{"formula": "PtCoSi₄(112̄0) surface", "sg": "R3̄m", "case": "d_slab = 5.8 Å", "xc": "PBEsol", "workfunction [eV]": 4.95}
{"formula": "body-centered cubic molybdenum(1 1 0) surface", "case": "d_slab = 19.9 Å", "xc": "LDA", "workfunction [eV]": 4.85, "experiment": "work function 4.95 eV ((110) face)"}
{"formula": "CaPd2As2", "sg": "I4/mmm", "case": "(100) surface, 8.6 Å film", "xc": "PBEsol", "workfunction [eV]": 4.20}
{"formula": "tellurium-I(0001) surface", "case": "d_slab = 4.0 Å", "xc": "PBEsol", "workfunction [eV]": 4.18, "experiment": "Te (P3121): work function 4.95 eV"}
{"formula": "ScNbSi₂(0 1 0) surface", "sg": "Pmn2₁", "case": "d_slab = 6.9 Å", "xc": "vdW-DF", "remark": "doubtful", "workfunction [eV]": 1.84}
{"formula": "yttrium monobromide", "sg": "P3̄m1", "case": "sheet, 3-layer-thick film", "xc": "r2SCAN+D3(BJ)", "workfunction [eV]": 4.51}
{"formula": "Si₂CGe(1 1 0) surface", "sg": "Pmn2₁", "case": "d_slab = 9.2 Å", "xc": "PBE", "workfunction [eV]": 4.29}
{"formula": "nickel", "case": "(10-10) film, ~9 Å thick, outermost Ni replaced by Au", "xc": "revPBE", "workfunction [eV]": 5.06}
{"formula": "B2 CoFe", "sg": "Pm-3m", "case": "(110) surface, 11.9 Å film", "xc": "PBEsol", "workfunction [eV]": 5.00}
{"formula": "Pd2SnGe", "sg": "Pmn21", "case": "(100) surface, 3.6 Å film", "xc": "LDA", "workfunction [eV]": 4.68}
{"formula": "W₃Re(0001) surface", "sg": "R3̄m", "case": "d_slab = 5.4 Å", "xc": "PBEsol", "workfunction [eV]": 4.40}
{"formula": "NbSnS₂Se₂", "sg": "P2/m", "case": "sheet, 2-layer-thick film", "xc": "PBE+D3(BJ)", "workfunction [eV]": 5.51}
{"formula": "HfFeSe(1 1 0) surface", "sg": "F4̄3m", "case": "d_slab = 10.1 Å", "xc": "PBEsol", "remark": "doubtful", "workfunction [eV]": 3.69}
{"formula": "cerium(III) oxide", "case": "(0001) film, ~12 Å thick, outermost O replaced by Se", "xc": "r2SCAN", "workfunction [eV]": 5.69}
{"formula": "hcp Zn", "sg": "P63/mmc", "case": "(10-10) surface, 9.0 Å film", "xc": "PBEsol", "workfunction [eV]": 4.40, "experiment": "Zn (P63/mmc): work function 4.24 eV (clean surface in vacuum)"}
{"formula": "δ′-Ti2N", "sg": "I41/amd", "case": "(110) surface, 5.9 Å film", "xc": "PBE", "workfunction [eV]": 3.29}
{"formula": "HfTaSe₄", "case": "sheet, in-plane strain ε_xx = ε_yy = -3%", "xc": "RPBE", "workfunction [eV]": 4.63}
{"formula": "AuCu3-type ScIn₃(1 1 1) surface", "sg": "Pm3̄m", "case": "d_slab = 12.9 Å", "xc": "PBEsol", "workfunction [eV]": 4.12}
{"formula": "TaWMo", "sg": "Fmm2", "case": "(100) surface, 7.9 Å film", "xc": "LDA", "workfunction [eV]": 4.37}
{"formula": "β-molybdenum disilicide(0001) surface", "case": "d_slab = 11.0 Å", "xc": "r2SCAN", "workfunction [eV]": 4.14, "experiment": "MoSi2 (I4/mmm): work function 4.73 eV"}
{"formula": "WHfSe4", "sg": "Cm", "case": "sheet, 1 layer", "xc": "optB88-vdW", "workfunction [eV]": 5.78}
{"formula": "hafnium diselenide", "case": "neutral hafnium vacancy in a sheet, 36-atom supercell", "xc": "PBEsol", "workfunction [eV]": 5.98}
{"formula": "Hf2CSi", "sg": "Imm2", "case": "(100) surface, 4.6 Å film", "xc": "PBEsol", "workfunction [eV]": 4.08}
{"formula": "W₃Ge₂Si₄(0 0 1) surface", "sg": "C2/m", "case": "d_slab = 13.5 Å", "xc": "PBE", "workfunction [eV]": 4.12}
{"formula": "AuSbTe2", "sg": "R3m", "case": "(11-20) surface, 6.2 Å film", "xc": "PBEsol", "workfunction [eV]": 4.73}
{"formula": "HfZrTiN₃(0 1 0) surface", "sg": "Imm2", "case": "d_slab = 4.4 Å", "xc": "r2SCAN", "workfunction [eV]": 2.57}
{"formula": "face-centered cubic lithium(1 1 0) surface", "case": "d_slab = 9.2 Å", "xc": "LDA", "workfunction [eV]": 3.18, "experiment": "Li (phase not stated): work function 2.9 eV (relatively uncertain value, field emission)"}
{"formula": "Ta₂VS₆", "case": "sheet", "xc": "PBEsol", "workfunction [eV]": 5.95}
{"formula": "La₂Pd₂Cd(1 0 1) surface", "sg": "P4/mbm", "case": "d_slab = 3.5 Å", "xc": "PBEsol", "workfunction [eV]": 2.65}
{"formula": "HfNiGeSi(0 1 0) surface", "sg": "P2₁/m", "case": "d_slab = 7.3 Å", "xc": "r2SCAN", "workfunction [eV]": 4.46}
{"formula": "InGaBi₂", "case": "(001) film, ~15 Å thick, outermost Bi replaced by Sb", "xc": "PBE", "workfunction [eV]": 4.79}
{"formula": "CoCu", "sg": "R-3m", "case": "(11-20) surface, 7.4 Å film", "xc": "AM05", "workfunction [eV]": 4.18}